hexagonal Nb<sub>2</sub>VCN<sub>2</sub> (No. 187), same cell size and shape as TaNb<sub>2</sub>CN<sub>2</sub> by SCAN -> D(E) averaged from about 0.2 eV below to about 0.2 eV above E<sub>F</sub> 0.456 states/eV per atom
tetragonal NaAsTe<sub>2</sub> (No. 127) by optB88-vdW -> D(E) averaged from about 0.2 eV below to about 0.2 eV above E<sub>F</sub> 0.766 states/eV per atom
orthorhombic SnHfO<sub>4</sub> (No. 65), uniaxial strain ε = -1% along [010] by PBE0@PBE -> computed minimum direct energy gap 4.946 eV
monoclinic ZnMn<sub>4</sub>O<sub>8</sub> (No. 12), under biaxial strain of +2.4% in the (001) plane, other dimensions fixed by GGA-PBE -> D(E) averaged from about 0.4 eV below to about 0.4 eV above E<sub>F</sub> 0.314 states/eV per atom, spin polarisation in the vicinity of the Fermi level 46.17 %, largest local spin magnetic moment μ<sub>spin</sub> 3.512 μ_B, average in-plane stress (tensile positive) 6.960 GPa
orthorhombic Al<sub>2</sub>Ru<sub>3</sub>Nb (No. 65), uniaxial strain ε = +3.6% along [001] by GGA-PBEsol -> D(E) averaged from about 0.2 eV below to about 0.2 eV above E<sub>F</sub> 0.406 states/eV per atom, E<sub>strain</sub> 15.77 meV/atom, tension-positive uniaxial stress 9.731 GPa
tetragonal Ga<sub>3</sub>PAs<sub>2</sub> (No. 119) by GGA-PBE -> mass density 4.749 g/cm3, average nearest-neighbour interatomic distance 2.443 Å, a-axis length 4.009 Å, cell length c 16.97 Å, ⟨d⟩ from the Ga site to its 4 NNs 2.453 Å
LaNdBr<sub>4</sub>, two-dimensional crystal by GGA-PBEsol -> electron work function 3.84 eV
hcp rhodium by MEAM (force field) -> V/N 13.7 Å3/atom [measured: Rh (Fm-3m): volume = 13.75 Å³/atom (diffraction)]
orthorhombic MoW<sub>2</sub>S<sub>9</sub> (No. 65) by TPSS -> D(E) averaged from about 0.4 eV below to about 0.4 eV above E<sub>F</sub> 0.592 states/eV per atom
monoclinic Ni<sub>2</sub>PdPtSi<sub>4</sub> (No. 6) by GGA-PBEsol -> enthalpy of formation -0.61 eV atom⁻¹
FeVI<sub>6</sub>, two-dimensional crystal by RPBE -> computed bandgap energy 0.00 eV
rock-salt ytterbium telluride by GGA-PBE -> mass density 7.803 g/cm3
orthorhombic Sn<sub>8</sub>AuPt (No. 21), (010) biaxial strain, ε = -1.2% by GGA-PBE (remark: doubtful) -> D(E) averaged from about 0.2 eV below to about 0.2 eV above E<sub>F</sub> 0.457 states/eV per atom
Ni2InSb (Fm-3m), at 8 GPa by GGA-PBEsol -> V/N 14.8 Å3/atom
rhombohedral TaLi<sub>2</sub>PO<sub>6</sub> (No. 146) by GGA-PBEsol -> orientationally averaged effective hole mass (harmonic average) 2.267 m_0, VRH shear modulus G 136.0 GPa, E<sub>Hill</sub> 328.0 GPa, elastic constant C<sub>11</sub> 349.1 GPa, elastic constant C<sub>12</sub> 53.99 GPa
NiAs-type SnCu (P63/mmc), +2.25% uniaxial strain along [0001], other dimensions held by GGA-PBEsol -> D(E) averaged from about 0.2 eV below to about 0.2 eV above E<sub>F</sub> 0.325 states/eV per atom, Fermi-surface average of v<sub>F</sub> 11.21 10⁵ m/s, tension-positive uniaxial stress 3.711 GPa
orthorhombic WTiO<sub>5</sub> (No. 31) by GGA-PBEsol -> maximum distance from O to its first-shell neighbors 1.993 Å
tetragonal Pt<sub>7</sub>Co<sub>2</sub>Fe<sub>3</sub> (No. 115) by r²SCAN (remark: doubtful: it includes the strain energy of another functional's geometry) -> enthalpy of formation -0.28 eV atom⁻¹
PdP2 (C2/c), +1% biaxial strain in the (001) plane by PET-OMat-S (machine-learned potential) -> E<sub>strain</sub> 1.989 meV/atom, average in-plane stress (tensile positive) 1.845 GPa
tetragonal CaCs<sub>2</sub>H<sub>2</sub>Cl<sub>2</sub> (No. 123) by PBE+D4 -> V/N 32.4 Å3/atom
VReS2Se2 (P3m1), using the TaReS2Se2 cell parameters by PBE+D3(BJ) (remark: doubtful: the cells may be in different spin or electronic states, so their differences needn't come from the stated change) -> D(E) averaged from about 0.2 eV below to about 0.2 eV above E<sub>F</sub> 0.722 states/eV per atom
Sn2GeSi (I212121) by GGA-PBEsol -> enthalpy of formation 0.08 eV atom⁻¹
trigonal Mo<sub>2</sub>S<sub>3</sub>Te (No. 156), uniaxial strain ε = +1.5% along [0001] by MS2 -> computed minimum direct energy gap 0.919 eV
cubic AuPt<sub>7</sub> (No. 225) by EAM (force field) -> bulk elastic modulus 267 GPa